La₂AsI₂ [No. 164] by r2SCAN+rVV10 -> ΔH_f -1.81 eV atom⁻¹
K₃CuAu₂As₂ [No. 12] by an optimally tuned hybrid (PBE-based) -> tuned short-range Fock exchange fraction α 24.5 %, spread of the Wannier function used for tuning 3.56 Å²
antimony selenoiodide [No. 62] by r2SCAN+rVV10 -> hole effective mass in the heaviest direction 1.571 m₀, splitting between the top two valence bands at the VBM 0.09 eV, limited density-of-states mass m_de for electrons 1.03 m₀
NaMg₂Se₂Cl [No. 36] by r2SCAN, of the electrons alone, at long wavelengths -> optical refractive index 1.851, birefringence 0.101
LuTeI [No. 63] by r2SCAN+rVV10 -> static dielectric constant ε_0 10.8
CsHBr₂ [No. 12] by DFT-r2SCAN -> density ρ 3.72 g/cm^3, cohesive energy per atom 2.58 eV atom⁻¹
barium bromoiodide [No. 160] by r2SCAN+rVV10 -> mean atomic volume 44.6 Å³/atom
NH4CdCl3-type rubidium tin iodide by r2SCAN+rVV10 -> density ρ 4.71 g/cm^3, energy relative to the most stable decomposition products -15 meV per atom, cohesive energy per atom 2.76 eV atom⁻¹
K₃LiTi₂O₆ [No. 12] by DFT-HSE06 -> mean atomic volume 12.3 Å³/atom
Ti₂PTe₂ [No. 166] by phonons alone in PBEsol, at 300 K -> electron MFP at room temperature 4.9 nm
Y₂MgGa₂ [No. 127] by DFT-r2SCAN -> mean atomic volume 23.3 Å³/atom
magnesium molybdate [No. 63], pH: 7 by a Pourbaix diagram (r2SCAN, with tabulated energies of ions and oxides) -> ΔG_pbx (pH 7, 1.23 V) 0.10 eV atom⁻¹, proportion of atoms other than O and H forming aqueous or gaseous species at 1.23 V and pH 7 100 %, PBR based on oxygen-containing solid products (pH 7, 1.23 V) 0.0
Rb₂WO₂F₄ [No. 8] by DFT-HSE06 -> computed bandgap 5.87 eV
Li2ZrTeO6 [R3] by DFT-r2SCAN -> static dielectric constant ε_0 19.8
Ti2TcRu [P4/mmm] by DFT-r2SCAN -> electrical resistivity at 300 K 9.5 μΩ-cm
Li3Sn3AsP2 [P31m] by DFT-r2SCAN -> mean atomic volume 23.4 Å³/atom